First-principles data

TaC (space group No. 186), fixed TaN cell by r2SCAN -> average distance from each atom to its closest neighbor 2.040 Å, average C-site bond length (4 nearest neighbors) 2.058 Å
MoW<sub>2</sub>Te<sub>6</sub>, two-dimensional crystal by PBEsol -> lowest zone-center optical phonon frequency (negative if imaginary) 46.93 cm^-1
CaZrPd<sub>4</sub>Bi<sub>2</sub> (space group No. 166), biaxial ε<sub>∥</sub> = +1%, (0001) plane by PBE -> computed bandgap energy 0.00 eV
Ru2CoNi (space group P-6m2) by SCAN -> net spin moment 0.23 μ_B/atom
Hf<sub>3</sub>P<sub>2</sub>S<sub>3</sub> (space group No. 189), uniaxial strain ε = +2.4% along [11-20] by PBE -> computed bandgap energy 0.00 eV
AuTe2Cl (space group #63), external pressure of 2 GPa by PBE -> distance from tellurium to the furthest atom in its first coordination sphere 2.804 Å, relative volume change -5.974 %
ordered ZnS<sub>0.5</sub>Se<sub>0.5</sub> (space group No. 156), -4.5% biaxial strain parallel to (0001), zero out-of-plane strain by PBE0 -> computed bandgap energy 3.15 eV
Al2O3 (space group R3m), +1.5% biaxial strain in the (0001) plane by revTPSS -> average volume per atom 9.4 Å3/atom; vs observed: unstrained Al2O3 (R-3c): volume 8.50 Å³/atom (diffraction)
cubic SrZrO3 (space group Pm-3m) by PBE -> computed bandgap energy 3.33 eV
CrPt2CoO4 (space group P-1) by PBEsol -> average volume per atom 10.4 Å3/atom
Si<sub>3</sub>CSn<sub>2</sub> (space group No. 156), biaxial ε<sub>∥</sub> = +4.5%, (0001) plane by r2SCAN -> strain component in the direction normal to (0001) -1.567 %
Pt<sub>3</sub>Ga<sub>7</sub> (space group No. 229) by SevenNet-0 (machine-learned potential) -> formation energy per atom -0.53 eV atom⁻¹
Sc3InN4 (space group C2/c) by PBE (remark: doubtful: it includes the strain energy of another functional's geometry) -> formation energy per atom -1.32 eV atom⁻¹
In3AlP4 (space group R3m) by r2SCAN+D3(BJ) -> computed bandgap energy 1.58 eV; vs observed: In3AlP4 (alloy, P63mc): band gap 2.05 eV (nanostructure, 300 K, cathodoluminescence)
In4NI (space group P3m1) by rev-vdW-DF2 -> electronic density of states near the Fermi level (within about 0.4 eV) 0.368 states/eV per atom
CsCl-type VMn, biaxial ε<sub>∥</sub> = -3%, (001) plane by PET-OMat-S (machine-learned potential) -> total energy per atom referenced to zero strain 35.36 meV atom⁻¹, mean in-plane stress (negative in compression) -16.63 GPa
MoTe<sub>2</sub>, two-dimensional crystal by r2SCAN -> valence band maximum below the vacuum level 5.07 eV
ordered Mg<sub>0.5</sub>Zn<sub>0.5</sub>O (space group No. 156), biaxial ε<sub>∥</sub> = +1%, (0001) plane by r2SCAN -> computed minimum vertical band gap 2.232 eV; vs observed: Mg0.5Zn0.5O (alloy, P63mc): band gap 4.5 eV (film)
ordered Sn<sub>0.4</sub>Si<sub>0.6</sub>C (space group No. 156) by optB88-vdW -> average volume per atom 12.8 Å3/atom
MnCoPdNi (space group No. 25), biaxial ε<sub>∥</sub> = -2%, (001) plane by PBE -> distance from palladium to the furthest atom in its first coordination sphere 2.791 Å, strain component in the direction normal to (001) 1.789 %
Na<sub>2</sub>WSe<sub>4</sub> (space group No. 227) by PET-MAD-S 1.6 (machine-learned potential) (remark: without LO-TO splitting) -> highest optical phonon frequency at Γ 310 cm^-1
Ga<sub>5</sub>Al<sub>2</sub>P<sub>2</sub>As<sub>5</sub> (space group No. 160), uniaxial strain ε = +1.5% along [1-100] by PBE -> total energy per atom referenced to zero strain 1.658 meV atom⁻¹, stress along the uniaxial loading direction (positive for tension) 1.630 GPa
β-tridymite SiO<sub>2</sub> (space group No. 194), external pressure of 6 GPa by PBE -> average volume per atom 16.7 Å3/atom; vs observed: SiO2 (P63/mmc) at ambient pressure: volume 15.23 Å³/atom (diffraction)
BaPI (space group No. 9), biaxial ε<sub>∥</sub> = +2.4%, (100) plane by PBEsol -> unit cell dimension a 9.947 Å, lattice parameter b 5.051 Å, c-axis lattice parameter 9.640 Å, crystallographic density D<sub>x</sub> 4.608 g cm⁻³, average distance from each atom to its closest neighbor 2.852 Å, minimum first-shell coordination distance d<sub>min</sub> of Ba 3.320 Å